Computed values

formula; symmetry; functional; volume [Å³/atom]; expt.
CaH4Hf; I4_1/amd, tetragonal; DFT (r2SCAN); 10.2; -
C3N6Sc2; R-3c, rhombohedral; DFT (r2SCAN); 13.5; -
SnTe4; R-3m, rhombohedral; rev-vdW-DF2; 32.0; -
Ba2Ta3Nb12O32; R3; DFT (r2SCAN); 12.8; -
monoclinic O2W; -; r2SCAN+U; 11.3; volume = 11.09 Å³/atom (diffraction)
Ba2GaPSe2; Pnma; DFT (r2SCAN); 29.6; -
I3Zr; Pmmn, orthorhombic; r2SCAN+rVV10; 38.4; I3Zr (P63/mcm): volume = 37.78 Å³/atom (diffraction)
Mn2HS; Cmcm; DFT (r2SCAN); 14.1; -